- Cs4I3Br in Im-3m, at p = 6 GPa: DFT (PBE) lattice constant a 8.392 Å, density ρ 5.577 g/cm^3, ⟨dNN⟩ 3.634 Å, shortest Br–neighbor distance in the first coordination shell 3.634 Å, distance from Br to its farthest first-shell neighbor 3.634 Å, ΔV/V -24.64 %
- AlB7N8 in Cmm2, -0.5% uniaxial deformation along [100]: GFN1-xTB (tight binding) (remark: doubtful) CBM effective mass 1.20 m0
- CdZnSSe in P3m1, at p = 2 GPa: PET-OMAD-S (machine-learned potential) (remark: without LO-TO splitting) highest-frequency Γ mode without LO–TO splitting 329 1/cm
- BN in Fmm2, +2% uniaxial strain along [010]: rev-vdW-DF2 lattice constant a 2.512 Å, length of lattice vector b 6.689 Å, c-axis lattice parameter 4.345 Å, density ρ 2.258 g/cm^3, ⟨dNN⟩ 1.449 Å, shortest N–neighbor distance in the first coordination shell 1.449 Å [lab value: unstrained BN (phase not stated): density = 2.27 g/cm³ (theoretical full density, non-cubic form)]
- demicheleite-(Br) (BiSBr): PET-OMat-S+D3(BJ) (machine-learned potential) volume 27 A^3/atom [lab value: volume = 26.00 Å³/atom (diffraction)]
- NbW3C2N2 in Pmm2, (001) in-plane biaxial strain of +1%: r2SCAN meta-GGA (remark: doubtful) strain energy per atom 5.444 meV atom⁻¹
- GaAl3O6 in R3: PBEsol+D3(BJ) volume 9 A^3/atom
- Al2PAs in R3m: DFT (PBE) min. optical phonon freq. at Γ (imag. as negative) 90.28 1/cm, mean electronic dielectric constant ε∞ 8.793, direction-averaged n(0) 2.965, extraordinary minus ordinary refractive index -0.002